Simulation summary

Compound, Space group, experiment, Functional, Bulk modulus B0 [GPa]
C1 Hf1 N3 Nb1 Ta1 Ti1, Pmmm, -, r²SCAN, 306
Be2 Cu1 Ga1 Se4, I-42m, -, r²SCAN, 75
Hg3 S6 Ta1 W2, Amm2, -, r2SCAN+rVV10, 51
Be1 La2 O4, Pnma, -, r²SCAN, 100
Al1 Au3 Cu1 Ga3 Te8, P2, -, r2SCAN+rVV10, 25
O12 Sc1 Ti7, Pca21, -, r²SCAN, 183
Ge1 O5 Ta1 Tl1, Pna21, -, r²SCAN, 70
NaBH4, P42/nmc, bulk modulus 22.2 GPa (tetragonal), r2SCAN+rVV10, 24
I2 Pt1, Pnnm, -, r²SCAN, 11
K1 O6 Sb2 Ta1, Pa-3, -, r2SCAN+U, 80
Se2 Yb1, Pa-3, -, r²SCAN, 49
Bi1 In1 S2, P63/mcm, -, GGA-PBEsol, 48
Bi8 Se1 Sn1, R-3m, -, r2SCAN+rVV10, 54
Sr2 Tl1, P-62m, -, r²SCAN, 22
HfZr3Cu4, P4mm, -, r²SCAN, 126
Os2Al3, I4/mmm, -, r²SCAN, 220
Ag4 Al3 As8 In1 K8, P222, -, r2SCAN+rVV10, 34
Li2 S9 Zr7, P3m1, -, GGA-PBEsol, 102
As2 O8 Te1, Cc, -, r2SCAN+rVV10, 117
Ca1 Cl2 H1 La1 O1, P4/nmm, -, r²SCAN, 60
As2 S3, R3c, "As2 S3 (monoclinic alpha (orpiment), P21/c): bulk modulus 13.3 GPa (300 K, high-pressure powder XRD)", r2SCAN+rVV10, 18
Hf1 O8 Pt2 Zn2, Pnnm, -, r²SCAN, 194
Re3CN, P-3m1, -, r²SCAN, 401
Pd2Be3B, R-3m, -, LDA, 216
As2 Cd1 Hg1 P2, C222, -, r2SCAN+rVV10, 49
Hg2ZnS3, Imm2, -, r2SCAN+rVV10, 68
Ba1 Cu2 Pr2, Cmmm, -, r2SCAN+rVV10, 21
Ga1 Se3 Y4, Cmcm, -, r²SCAN, 80
Al2 C3 Ti1 V4, R-3m, -, r²SCAN, 193
Mg1 Pt1 S3, R-3, -, r2SCAN+rVV10, 95
CaIn2SnN4, Pmn21, -, r²SCAN, 124
S2 Te1 Tm2, Immm, -, r2SCAN+rVV10, 56